| formula | space group | system | method | calculated minimum direct energy gap [eV] | experiment |
|---|---|---|---|---|---|
| ZnCd₂S₂Se | No. 156 | - | PBEsol | 1.034 | - |
| MgCdCl4 | - | sheet | HSE06@PBE | 5.810 | - |
| Ta2O5 | Pmm2 | - | PBEsol | 2.605 | Ta2O5 (Amm2): band gap 4.0 eV (powder, diffuse reflectance) |
| S2SiO6 | P21/c | on the lattice of Se2SiO6 | LDA | 5.042 | - |